* ScNbS4 [P2/c]: PET-MAD-S 1.6 (machine-learned potential) formation enthalpy -1.4 eV/atom
* monoclinic Zr3S5Se [Cm]: r2SCAN+rVV10 (remark: doubtful: it includes the strain energy of another functional's geometry) formation enthalpy -1.8 eV/atom
* orthorhombic Mg2Al2O5 (magnesium aluminum oxide) [Ima2]: DD-r2SCANH calculated Eg (direct) 7.012 eV
* trigonal GaAl3As3Sb [P3m1], biaxially strained by -1.2% in the (0001) plane: MS2 E(ε) − E(0) 3.606 meV per atom, average in-plane stress (σxx + σyy)/2 (tensile > 0) -1.964 GPa
* tetragonal ZnGa2SnN4 (zinc gallium tin nitride) [I-4]: r²SCAN volume 12 Å^3/atom
* SrPb2Bi [P4/mmm], -0.8% biaxial strain in the (110) plane: OFR2 calculated Eg 0.0 eV
* tetragonal PbPtO4 (lead platinum oxide) [I4_1md]: r2SCAN+rVV10 calculated Eg (direct) 0.781 eV
* rhombohedral intermetallic Ta4Re [R-3m]: WC calculated Eg 0.0 eV
* tetragonal BaAuSi3 (barium gold silicide) [I4mm]: WC volume 20 Å^3/atom
* ScCdAu4 [F-43m]: GGA-PBEsol min. optical phonon freq. at Γ (imag. as negative) -42.77 1/cm
* monoclinic intermetallic Ca2Ag3Ga [Cm]: r²SCAN resistivity ρ at 300 K 33 μΩ-cm
* 1T-NbTe2 [P-3m1], at 1 GPa: optB88-vdW (remark: without LO-TO splitting) top zone-centre optical mode 247 1/cm; vs experiment: NbTe2 (monoclinic distorted 1T, C2/m) at ambient pressure: highest zone-centre phonon = 254.1 cm⁻¹ (Raman spectroscopy)
* monoclinic ZrSSe [P2_1/m]: r2SCAN+D3(BJ) min. optical phonon freq. at Γ (imag. as negative) 67.90 1/cm
* rhombohedral Ga2Al2AsSb3 [R3m], lattice fixed to that of Ga2Al2PSb3: PET-OMat-S (machine-learned potential) (remark: without LO-TO splitting) top zone-centre optical mode 358 1/cm
* V2ZnCu [P4mm]: GGA-PBEsol basal-plane ρλ 5.826 10⁻¹⁶ Ω m², c-axis resistivity–mean free path product 18.77 10⁻¹⁶ Ω m²
* monoclinic NiPtAg2O4 (nickel platinum silver oxide) [P2/m], [010] axis strained by +3%, remaining dimensions unchanged: BEEF-vdW min. optical phonon freq. at Γ (imag. as negative) 20.47 1/cm
* monoclinic intermetallic AuIn [P2_1/m]: GGA-PBEsol calculated density 12.64 g/cc, mean nearest-neighbour (NN) spacing 2.791 Å, cell parameter a 3.619 Å, lattice parameter b 4.273 Å, c lattice constant 5.582 Å, lattice parameter β (conventional cell) 108.3 degrees
* Ba2Ag5BiSe3S3 [Cm]: optB86b-vdW (remark: doubtful: it includes the strain energy of another functional's geometry) formation enthalpy -0.8 eV/atom
* hexagonal intermetallic Mg3Y3Zn2Al [P-62m]: HSEsol volume 23 Å^3/atom
* orthorhombic ZrTa3B4 (zirconium tantalum boride) [Pmm2]: LAK (remark: doubtful: it includes the strain energy of another functional's geometry) formation enthalpy -0.8 eV/atom
* orthorhombic intermetallic Cu3Al [Imm2]: LDA electronic density of states near the Fermi level (within about 0.2 eV) 0.288 states/eV per atom, average band velocity magnitude at EF 9.035 10⁵ m/s
* PrCu2B2 [Fmmm]: GGA-PBEsol electronic density of states near the Fermi level (within about 0.4 eV) 1.560 states/eV per atom, near-EF spin polarization 72.27 %, largest on-site spin moment 1.573 Bohr magnetons
* tetragonal LaScAg2F8 (lanthanum scandium silver fluoride) [I4/mmm]: MS1 (remark: doubtful) direction-averaged hole mass mh (harmonic mean) 8.843 m_0
* MgSnN2 [Pna21]: r²SCAN static dielectric constant 10
* CdGePAs [I212121]: GGA-PBEsol formation enthalpy -0.1 eV/atom
* Pt2Se3Te [P3m1]: r2SCAN+D3(BJ) (remark: without LO-TO splitting) top zone-centre optical mode 222 1/cm
* triclinic BaAu2SiTe3Se [P1], ε_[100] = -0.8%, uniaxial: GW (G0W0@HSE06) calculated Eg (direct) 1.596 eV
* Ag2HgSnS3Se [Cm]: vdW-DF3-opt1 formation enthalpy -0.3 eV/atom
* tetragonal intermetallic Au2Ag2Al [I4/mmm]: r²SCAN electronic density of states near the Fermi level (within about 0.2 eV) 0.246 states/eV per atom, Drude ħω_p (rms average over x, y and z) 7.895 eV, Drude ħω_p (ab-plane component) 8.191 eV, ħω_p,c 7.267 eV, ρ × λ (directional average) 10.30 10⁻¹⁶ Ω m², basal-plane ρλ 9.360 10⁻¹⁶ Ω m²
* monoclinic K2RbSc3Te6 (potassium rubidium scandium telluride) [Cm]: PET-OMat-S (machine-learned potential) formation enthalpy -1.2 eV/atom
* trigonal Cd2Zn2SeTe3 [P3m1]: HSE calculated Eg (direct) 1.071 eV
* rhombohedral GaAl2BP4 [R3m], (0001) biaxial strain, ε∥ = +2.4%, ε⊥ = 0: PET-OMat-S (machine-learned potential) E(ε) − E(0) 13.41 meV per atom, average in-plane stress (σxx + σyy)/2 (tensile > 0) 4.564 GPa